Calculated properties

## PtNi4 (I4/m)
EAM (force field) results
V/N: 11.3 Å³/atom

## Ca5AuSi2 (Fmmm)
r2SCAN results
electronic density of states near the Fermi level (within about 0.4 eV): 0.538 states/eV per atom

## YScPt2 (P21/m)
HISS results
electronic density of states near the Fermi level (within about 0.4 eV): 0.420 states/eV per atom

## TaNb2Si6 (C222)
HSE06 results
E_form: -0.60 eV atom⁻¹

## Pd5Au2Te (C2/m), silver-on-palladium substitution (next to 8 Pd and 4 Te), 1 in 20
r²SCAN+SOC results
remark: doubtful: it includes the strain energy of another functional's geometry
substitution energy E_sub: 0.15 eV

## Bi2Se3 (dibismuth triselenide) (C2/m)
HSE06+D3 results
V/N: 29.2 Å³/atom
experiment: Bi2Se3 (R-3m): volume = 28.38 Å³/atom (diffraction)

## BaEu3H4Cl4 (I4mm)
PET-OMat-S (machine-learned potential) results
bulk modulus K: 38 GPa

## LiSr3IrO6 (R-3c), sodium-on-strontium substitution, 1 in 12
HSE06 results
net μ_spin per cell: 9 Bohr magnetons
maximum local spin moment: 1.205 Bohr magnetons

## CuZnF5 (C2/c), O substituting for F (site 1 of 3), 1 in 20
LDA results
remark: not the ground state; doubtful: it includes the strain energy of another functional's geometry
substitution energy E_sub: 2.79 eV

## ScBiO3 (P21/c), (1 0 0) face, 13.0 Å film
HSEsol+SOC results
calculated direct gap Eg,dir: 3.892 eV

## ordered Cd0.2Hg0.4Zn0.4Se (Imm2)
PET-MAD-S 1.6 (machine-learned potential) results
V/N: 26.6 Å³/atom

## Ti6AlAs2 (P31m), neutral arsenic vacancy defect, 27-atom cell
optB88-vdW results
electronic density of states near the Fermi level (within about 0.4 eV): 0.899 states/eV per atom

## Ni5Pd3Au6Al2 (C2)
r2SCAN results
mean bond length at the Pd site for 12-fold coordination: 2.744 angstrom
mean bond length at the Ni site for 12-fold coordination: 2.723 angstrom

## SrCaSi (F-43m), (1 1 0) face, 7.8 Å film
evGW0@r²SCAN results
calculated bandgap: 0.97 eV

## PbF3 (Fm-3m), (0 0 1) face, 13.5 Å film
HSE06 results
calculated direct gap Eg,dir: 3.956 eV

## CsHIF7 (P-1), K substituting for Cs, 1 in 4
HSE06 results
lattice parameter a: 5.536 angstrom
b: 8.340 angstrom
c-axis length: 8.702 angstrom
mean dopant-site bond length (CN = 16): 3.258 angstrom
lattice volume change on a per-atom basis: -2.505 %

## ScAuAg (P4/mmm), (110) surface, 9.9 Å film
PBEsol results
electronic density of states near the Fermi level (within about 0.2 eV): 0.587 states/eV per atom

## WRu3 (I4/mmm), (1 0 0) face, 7.6 Å film
AM05 results
WF: 4.30 eV

## Pt4Au (I4/m), (1 1 0) face, 13.3 Å film
EAM (force field) results
surface formation energy: 1.64 J/m2

## ordered PbZr0.5Ti0.5O3 (Pmm2), fluorine-on-oxygen substitution (next to 2 Ti), 8.33% F
optB88-vdW results
calculated widest DOS gap near the Fermi level EF: 2.322 eV
calculated HOMO-LUMO gap: 0.000 eV

## H2NiC2N4 (Pnnm)
PBEsol+DMFT results
largest persistent d-electron local moment in the paramagnet: 1.794 Bohr magnetons
maximum equal-time d-shell moment: 1.859 Bohr magnetons

## Cr3Ge (Pm-3n), cobalt-on-germanium substitution, 1 in 8
PET-OMat-S (machine-learned potential) results
substitution energy E_sub: 0.71 eV

## chalcopyrite copper aluminum selenide (I-42d), ruthenium-on-copper substitution, 1 in 8
PBEsol results
net μ_spin per cell: 3 Bohr magnetons
maximum local spin moment: 1.702 Bohr magnetons

## SrPdNiGa5 (Imm2), (0 1 0) face, 10.7 Å film
LDA results
remark: doubtful: it includes the strain energy of another functional's geometry
surface formation energy: 1.33 J/m2